VAlO4(110) surface (Cmcm), 13.6 Å thin film; WC (remark: doubtful: it includes the strain energy of another functional's geometry); surface energy: 1.48 J/m²
ZnBeSe2(010) surface (Pmc2_1), 13.2 Å thin film; HSE06; electron affinity: 2.80 eV
ZnSr(001) surface (Pnma), 6.2 Å thin film; r²SCAN; work function: 2.74 eV
In2AsSb (I-42d), (110) surface, 8.9 Å film; HSE06 (remark: doubtful: it includes the strain energy of another functional's geometry); surface energy: 0.46 J/m²
Pt (Fm-3m), Nb substituting for Pt, 3.7% Nb; r²SCAN; density of states within about 0.4 eV of the Fermi level: 1.246 states/eV per atom
TiSe2 (R-3m); rVV10; volume: 23.2 Å³ per atom [experiment: TiSe2 (P-3m1): volume 21.60 Å³/atom (diffraction)]
InAgTi, thin (11-20)-oriented layer, t ≈ 9 Å, outermost Ag atoms replaced with Au; HSE12s; work function: 4.62 eV
Nb2Hf3C3N2(110) surface (I4/mmm), 9.0 Å thin film; HSEsol (remark: doubtful: it includes the strain energy of another functional's geometry); surface energy: 1.75 J/m²
Cd5Se3Te2 (I-4m2), (100) surface, 4.4 Å film; HSE06; ionization potential: 5.96 eV
MoPd3 (R-3m), (11-20) surface, 4.1 Å film; GGA-PBEsol; surface energy: 2.17 J/m²
Au4Pd2Ca (I4/mmm); PET-MAD-S 1.6 (machine-learned potential); bulk modulus: 110 GPa
TmNaS2O8(010) surface (P2_1/m), 3.4 Å thin film; GGA-PBEsol; surface energy: 0.38 J/m²